Simulation summary

r²SCAN predicts that CaY6ThC10 (Pm) has a G of 53 GPa and a Young modulus of 135 GPa. r2SCAN+U gives Ni2V2O7 (P21/c) an E_f of -1.99 eV/atom. r2SCAN+rVV10 gives NaCaSb (Pnma) a bulk modulus K of 35 GPa. r²SCAN predicts that GeSb₂O₇ (C2/c) has a ρ of 6.58 g/cm^3, an energy relative to competing phases of 30 meV per atom and a cohesive energy of 4.39 eV/atom. r2SCAN+rVV10 predicts that Y₇Bi₃Te₆ (P3̄1m) has a Wulff-averaged surface energy of 0.60 J/m2, an area fraction of the dominant facet family in the Wulff shape of 70 %, a flatness of the equilibrium crystal habit of 1.14, an elongation of the Wulff polyhedron of 1, a particle sphericity from the Wulff construction of 0.88 and a formation energy of a 5-nanometer particle of -1.303 eV/atom. PBEsol gives PdPt₃Hg₄ (201) (P4/mmm) a surface formation energy of 1.00 J/m2. r²SCAN predicts that CuAlBPN₄ (I4̄) has an E_f of -0.73 eV/atom. r²SCAN predicts that the (100) surface of Ba2CdSeO6 (Fm-3m) has a surface formation energy of 0.96 J/m2. r²SCAN predicts that BaY2CuO5 (Pnma) has a magnetic moment per atom of 0.00 μB per atom. HSE06 gives Si₁₁C₁₃ (P6₃cm) a calculated energy gap of 3.04 eV. r²SCAN predicts that Li₂BaSrSb₂ (011) (Pmc2₁) has a surface formation energy of 0.59 J/m2. r²SCAN gives CsCr6Te8 (P-3) a magnetic moment per atom of 1.40 μB per atom. HSE06+D3 predicts that TlCd₃O(OH)₄F₃ (P2₁) has a calculated smallest valence-to-conduction band separation at the same k-point of 2.67 eV, a calculated Eg (with SOC) of 2.65 eV, a ρ of 6.31 g/cm^3 and an energy relative to competing phases of 8 meV per atom. BEEF-vdW predicts that Rh2PdGa4 (P4/mmm) has a ρ of 8.71 g/cm^3 and an electronic density of states at the Fermi level N(EF) of 0.59 per eV per atom. r²SCAN predicts that Zr₄BN₃ (100) (Pm3̄m) has a surface formation energy of 1.56 J/m2. r²SCAN predicts that TaNb₃Fe₄Ru₄Al₄ (P4̄3m) (temperature: 300, doping: 20) has an n-type Fermi surface complexity factor Nv*K* at 10²⁰ cm⁻³ and 300 K of 1.9, a peak σS² along the most favorable axis relative to σS² along the least favorable axis at equal n-type doping (300 K) of 1.0, a complexity factor (p-type, 10²⁰ carriers/cm³, 300 K) of 3.7 and a p-type PF_best/PF_worst at 300 K and the optimal doping for the best axis of 1.0. r²SCAN gives HfVSi₂ (Pbam) a ρ of 7.79 g/cm^3, an energy relative to competing phases of 84 meV per atom, a cohesive energy of 5.76 eV/atom and an electronic density of states at the Fermi level N(EF) of 0.34 per eV per atom. r2SCAN+rVV10 predicts that CuGaTeS (I212121) has an E_f of -0.45 eV/atom. r²SCAN predicts that Na₃LiMg₂Zn₂F₁₂ (I4₁/acd) has an energy relative to competing phases of 56 meV per atom. HSE06 gives Na₅SrGeSb₅(PO₄)₁₂ (P2/m) a calculated energy gap of 4.72 eV. r2SCAN+U+rVV10 predicts that Co₂MoO₄(TeO₃) (R3) has a calculated smallest valence-to-conduction band separation at the same k-point of 2.60 eV. r2SCAN+rVV10 predicts that tetragonal SrTiO3 (I4/mcm) has a calculated energy gap of 2.33 eV. When it is measured, the band gap is 3.26 eV (perovskite, single crystal, 3 K, optical absorption). r2SCAN+rVV10 gives K₅In(CN₂)₃ (021̄) (P1) (remark: may be polar) a surface formation energy of 0.40 J/m2. HSE06+MBD-FI (on r2SCAN+rVV10's structures) gives Bi₂Cr₅O₁₈ (C2) (scheme: MBD-FI, parts: layers) an exfoliation energy at the HSE06+MBD-FI level of 13.0 meV/Å². PBEsol predicts that Pt₂HfIn (211) (Fm3̄m) has an E_vac − EF of 4.21 eV. r2SCAN0 gives Sr₃Y₈CrF₃₂ (Cm) (remark: the magnetic order is undecided) a maximum on-site magnetic moment of 3.10 μB and a volume magnetization μ0M of 0.08 T. r²SCAN gives BaAl₂O(BO₃)₂ (0001) (R32) a surface formation energy of 0.77 J/m2. r²SCAN gives strontium dialuminate (SrAl₄O₇) (P6₃/m) an average volume per atom of 11.2 Å³/atom. In experiments on SrAl4O7 (C2/c), the volume is 13.03 Å³/atom (diffraction). r²SCAN gives MgBe2(PO4)2 (P-3c1) a G of 35 GPa and a Young modulus of 96 GPa. HSE06 gives BaPbBiSbO₆ (R3) a calculated smallest valence-to-conduction band separation at the same k-point of 3.71 eV and a calculated Eg (with SOC) of 2.78 eV. r²SCAN predicts that quicklime (CaO) (P4/mmm) has an average volume per atom of 14.7 Å³/atom. Experimentally, CaO (Fm-3m) has a volume of 13.95 Å³/atom (298 K, diffraction). r²SCAN gives KHfTi₂N₄ (P2₁/m) an average volume per atom of 11.9 Å³/atom.